Computed values

Formula, Space group, Case, Theory, Result, experiment
Al4GeO4, Cmc2_1, -, HSE06 hybrid DFT, calculated band gap 3.54 eV, -
beta-Mg2SiO4, -, -, r2SCAN meta-GGA, electron band mass 0.40 m0, -
Pd7PbP2, I4/mmm, -2.4% biaxial strain in the (001) plane, GGA-PBEsol, volume per atom 15.2 Å^3/atom, -
Sr4MgO5, I4/m, -, rigid-ion Morse (force field), C44 33.05 GPa; νH 0.264; vL (polycrystal) 5.448 km/s; polycrystalline transverse sound velocity 3.087 km/s; Debye temperature derived from elastic moduli 409.2 K, -
CsRbAu2SSe, Amm2, -, PET-MAD-S 1.6+D3(BJ) (machine-learned potential), frequency of the lowest Γ-point optical mode (negative values denote imaginary frequencies) 30.03 cm-1, -
NaLaRuH6, F-43m, -, PBEsol+DMFT, maximum dynamically screened moment of a d shell in the paramagnetic state 0.000 μB; maximum instantaneous local moment of a d shell 1.286 μB, -
OsF2I2, Cmmm, -, rVV10, net spin moment 0.00 μB per atom, -
Rh4Fe, R-3m, at 12 GPa, GGA-PBEsol, N(E) within ~0.2 eV of EF 1.244 states/eV per atom; near-EF spin polarization -0.76 %; largest local magnetic moment (spin contribution) 2.383 μB, -
Hf3TiRh4Si4, P-1, -, r2SCAN meta-GGA, N(E) within ~0.4 eV of EF 0.604 states/eV per atom; E − E(Pm ordering) 0.439 meV/atom, -
Ba4SnGe3O12, P1, -1% biaxial strain in the (001) plane, HSE06 hybrid DFT, longest center-to-vertex distance in the Ge coordination polyhedron 1.829 Å; perpendicular strain ε⊥ along the (001) normal 1.332 %, -
TiSeHBr, R3m, -, RPA@r²SCAN, heat of formation -0.99 eV atom⁻¹, -
LiCa2AgCl6, R3, at a pressure of 1.5 GPa, vdW-DF, directionally averaged hole effective mass (harmonic mean) 3.352 m0, -
ZrTi7Au2Ag2, I4mm, +1.5% isotropic strain within the (001) plane, BEEF-vdW, N(E) within ~0.4 eV of EF 0.825 states/eV per atom, -
NbCo2, P6_3/mmc, -3% isotropic strain within the (10-10) plane, GGA-PBEsol, volume per atom 11.8 Å^3/atom, unstrained NbCo2 (Fd-3m): volume 12.95 Å³/atom (diffraction)
In3Ga2N5, I-4m2, -, r2SCAN meta-GGA, lattice constant a 3.383 Å; c lattice constant 24.20 Å; density 6.643 g/cm^3; avg. NN distance rNN 2.065 Å, -
InWN3, Pmc2_1, +2% isotropic strain within the (001) plane, GGA-PBEsol, volume per atom 12.6 Å^3/atom, -